Calculated properties

With vdW-DF-cx, we obtain for layered Cs3Sb2I9 an a-axis lattice constant of 8.360 Å and a c of 10.329 Å. As measured, it has a = 8.435, c = 10.39 Å (diffraction).